Simulation summary

r2SCAN meta-GGA run on NaBiSeTe (space group R3m) finished: average volume per atom = 29.8 Å^3/atom
DFT-LDA run on orthorhombic Au2InZr (space group #47) finished: average volume per atom = 18.8 Å^3/atom; vs lab value: Au2InZr (Fm-3m): volume = 19.05 Å³/atom (diffraction)
MACE-MPA-0 (machine-learned potential) run on HfTiOS (space group R3m) finished: average volume per atom = 13.3 Å^3/atom
GFN1-xTB (tight binding) run on tetragonal Al3AsP2 (space group #115), at 1 GPa finished: average volume per atom = 21.2 Å^3/atom